DFT results

formula; symmetry; case; functional; remark; result; experimental value
Suzuki phase MgLi6F8; -; biaxial ε_∥ = +1%, (110) plane; GGA-PBEsol; -; calculated E_g (direct) 8.264 eV; -
GeSn2; P-3m1; under an applied pressure of 3 GPa; GGA-PBE; -; density of electronic states g(E) within roughly 0.2 eV on either side of the Fermi level 0.086 states/eV per atom; -
AuCs2AsCl6; Fm-3m; -; PET-MAD-S 1.6 (machine-learned potential); -; formation enthalpy -1.32 eV/atom; -
L10 FeNi; P4/mmm; +3% biaxial strain parallel to (100), zero out-of-plane strain; WC; -; "density of electronic states g(E) within roughly 0.2 eV on either side of the Fermi level 0.664 states/eV per atom; mean magnitude of the group velocity on the Fermi surface 4.510 10⁵ m/s; spin polarization near E_F -39.12 %; max. atomic spin moment m_s 2.631 μ_B"; unstrained Fe0.5Ni0.5 (alloy, Fm-3m): ordered moment 2.6 μB (for Fe, neutron diffraction and magnetometry)
rocksalt SnSb; Fm-3m; -; SCAN; -; atomic volume 28.5 Å^3/atom; volume 28.79 Å³/atom (diffraction)
GeSi3O8; Pmmm; uniaxially strained by -1% along [001]; GGA-PBEsol; -; "hole eff. mass (directional harmonic avg.) 1.226 m_e; strain energy E_s 1.554 meV atom⁻¹; uniaxial stress σ (positive in tension) -5.525 GPa"; -
CdCs3Br5; I4/mcm; using the Cs3ZnBr5 cell parameters; r²SCAN; -; "mean NN distance 3.045 Å; average Cd-site bond length (4 nearest neighbors) 2.590 Å"; -
SnGeSi2O8; Pm; +1.5% biaxial strain in the (001) plane, other dimensions held; GGA-PBEsol; -; "mean NN distance 1.849 Å; distance from silicon to the closest atom in its first coordination shell 1.795 Å; first-shell Si bond distance (max.) 1.880 Å"; -
Bi2PbHg; P3m1; -; PET-MAD-S 1.6 (machine-learned potential); -; min. optical phonon freq. at Γ (imag. as negative) 18.23 1/cm; -
Mo2WS6; Cm; biaxial ε_∥ = -1.5%, (001) plane; PET-MAD-S 1.6+D3(BJ) (machine-learned potential); -; atomic volume 17.4 Å^3/atom; -
PbCdO2; P4mm; -; rev-vdW-DF2; doubtful; hole eff. mass (directional harmonic avg.) 0.690 m_e; -
Ti2ZrBa3O9; Pmm2; under an applied pressure of 5 GPa; GGA-PBEsol; -; "lattice parameter a 4.019 Å; lattice parameter b 11.93 Å; c 4.063 Å; theoretical density 6.330 g cm⁻³; mean NN distance 2.104 Å; distance from oxygen to the closest atom in its first coordination shell 1.848 Å"; -